With DFT (r2SCAN), we obtain for monoclinic Zn3HfSe2Br6 (space group P21/c, no. 14) a computed bandgap energy of 2.64 eV.
Calculations on MnGaO3 (space group P63/mmc) with DFT (PBEsol) yield a N(E) within ~0.2 eV of E_F of 0.252 states/eV per atom, a spin polarization near E_F of 100 % and a max. atomic spin moment m_s of 3.763 μ_B.
Calculations on monoclinic RbCr5S8 (space group C2/m, no. 12) with hybrid DFT (HSE06) yield a magnetic moment of 1.07 Bohr magnetons per atom.
With hybrid DFT (HSE06), we obtain for monoclinic PdPt2Ni8 (space group C2/m, no. 12) a magnetic moment of 0.75 Bohr magnetons per atom.
Calculations on orthorhombic ordered GaP0.25As0.75 (space group Amm2, no. 38) with PET-OMAD-S+D3(BJ) (machine-learned potential) yield a VRH shear modulus G of 39.47 GPa, a Hill-averaged Young's modulus of 100.5 GPa, a ν_VRH of 0.273, an empirically predicted hardness H_V of 5.960 GPa, a longitudinal wave speed c_L in a polycrystal of 4.934 km s⁻¹ and a transverse sound velocity v_t of the polycrystalline aggregate of 2.756 km s⁻¹.
With hybrid DFT (HSE06), we obtain for triclinic ordered Pb2CdO2Br0.5Cl1.5 (space group P1, no. 1) (under biaxial strain of +1.5% in the (010) plane) a computed minimum direct band gap of 3.396 eV and a m_h* (harmonic average over directions) of 1.458 m₀.
With DFT (PBEsol), we obtain for tetragonal Ca4Au3Sb (space group I4/mmm, no. 139) a heat of formation of -0.81 eV per atom.
With DFT (r2SCAN), we obtain for cubic DyNi2Pb (space group Fm-3m, no. 225) a magnetic moment of 1.29 Bohr magnetons per atom.
With PBEsol0, we obtain for monoclinic nickel pyrovanadate (space group C2/c, no. 15) (remark: not the ground state) a mean atomic volume of 12.8 Å³/atom. Experiment gives Ni2V2O7 (P21/c) a volume of 11.33 Å³/atom (diffraction).
Calculations on trigonal ordered Ga0.5Al0.5P0.5As0.5 (space group P3m1, no. 156) (under biaxial strain of +3% in the (0001) plane) with QSGW yield a computed minimum direct band gap of 1.962 eV.
With DFT (PBEsol), we obtain for orthorhombic Ca8BiAsTe4Br2 (space group C222, no. 21) a heat of formation of -1.55 eV per atom.
With hybrid DFT (HSE06), we obtain for Rh4Sb4SeS3 (space group R3) a CBM effective mass of 1.61 m₀.
With MACE-MPA-0 (machine-learned potential), we obtain for trigonal NaCrSe2 (space group P-3m1, no. 164) (at a pressure of 3 GPa) a mean atomic volume of 20.2 Å³/atom. As measured, NaCrSe2 (R-3m) at ambient pressure has a volume of 20.50 Å³/atom (300 K, diffraction).
Calculations on LaNi4Al (space group Cmmm) with DFT (PBEsol) yield a mean atomic volume of 14.3 Å³/atom.
Calculations on orthorhombic Ga2AlAs3 (space group Cmc21, no. 36) (ordering with Cmc21 symmetry, 33% of pairs unlike) with DFT (r2SCAN) yield a m_h* (harmonic average over directions) of 0.204 m₀.
Calculations on orthorhombic C2N2Se (space group Cmce, no. 64) with DFT (PBEsol) yield a CBM effective mass of 1.30 m₀.
Calculations on Li4Si2S5O (space group Cm) with DFT (PBEsol) yield a computed bandgap energy of 0.92 eV.
With hybrid DFT (HSE06), we obtain for Cs2MnF6 (space group P-3m1) (+2% biaxial strain in the (0001) plane, other dimensions held) a max. atomic spin moment m_s of 2.890 μ_B.
With TPSS, we obtain for tetragonal ScZrP2 (space group P4/mmm, no. 123) a N(E) within ~0.2 eV of E_F of 0.336 states/eV per atom and an avg. Fermi velocity v_F of 7.167 10⁵ m/s.
With WC, we obtain for a two-dimensional (2D) nanosheet of ordered In0.5Ga0.5S0.5Se0.5 (-0.75% in-plane biaxial strain) an electron affinity χ of 3.60 eV.
Calculations on tetragonal Zr3Se2 (space group I4/mmm, no. 139) (at a pressure of 1.5 GPa) with r2SCAN+D3(BJ) yield a cell length a of 3.610 Å, a cell length c of 16.09 Å, a density of 6.837 g cm⁻³, an average nearest-neighbor distance of 2.739 Å, a shortest bond length from Se to its first coordination sphere of 2.722 Å and a maximum distance from Se to its first-shell neighbors of 2.808 Å.
Calculations on triclinic Au5LaS4 (space group P-1, no. 2) with DFT (PBEsol) yield a mean atomic volume of 22.1 Å³/atom.
With DFT (PBEsol), we obtain for trigonal SrZnS2O8 (space group P-3, no. 147) a mean atomic volume of 12.4 Å³/atom.
Calculations on chalcopyrite zinc tin arsenide (space group I-42d, no. 122) (under biaxial strain of +0.75% in the (001) plane) with hybrid DFT (HSE06) yield a cell length a of 5.923 Å, a cell length c of 11.70 Å, a density of 5.404 g cm⁻³, an average nearest-neighbor distance of 2.523 Å, a shortest bond length from As to its first coordination sphere of 2.491 Å and a maximum distance from As to its first-shell neighbors of 2.620 Å. As measured, unstrained ZnSnAs2 (I-42d) has a density of 5.53 g/cm³ (298 K, pycnometry). As measured, unstrained ZnSnAs2 (chalcopyrite, I-42d) has a = 5.851, c = 11.704 Å (298 K).
With GLLB-SC, we obtain for monoclinic Be2Si2P3Bi (space group C2, no. 5) a CBM effective mass of 0.24 m₀.
With B1WC, we obtain for rhombohedral SrFeBi2O6 (space group R3, no. 146) (uniaxial [0001] strain of +3%) a magnetic moment of 0.40 Bohr magnetons per atom.
With DFT (PBEsol), we obtain for hexagonal Fe3InSn2 (space group P6/mmm, no. 191) (at a pressure of 8 GPa) a magnetic moment of 0.00 Bohr magnetons per atom.
With PBEsol+DMFT, we obtain for tetragonal MgLa2CoAu (space group P4/mmm, no. 123) a maximum dynamically screened moment of a d shell in the paramagnetic state of 0.000 μ_B, a largest instantaneous d-shell magnetic moment of 1.321 μ_B and an effective mass enhancement of 1.048.
Calculations on cubic calcium pyrotantalate (space group Fd-3m, no. 227) (+1% strain along the [110] axis, no transverse cell relaxation) with DFT (PBEsol) yield a m_h* (harmonic average over directions) of 1.606 m₀, a strain energy E_s of 0.990 meV per atom and a σ (uniaxial, tension positive) of 2.898 GPa.
With hybrid DFT (HSE06), we obtain for orthorhombic ordered Cs2AuP0.5As0.5 (space group Amm2, no. 38) a K_0 of 17 GPa.
With DFT (r2SCAN), we obtain for orthorhombic yttrium oxide (space group Pbca, no. 61) (keeping the In2O3 lattice) a computed minimum direct band gap of 5.368 eV. In the lab, unstrained Y2O3 (Ia-3) shows a band gap of 5.7 eV.
With rSCAN, we obtain for tetragonal NbPd2Al (space group P4/mmm, no. 123) a heat of formation of -0.63 eV per atom.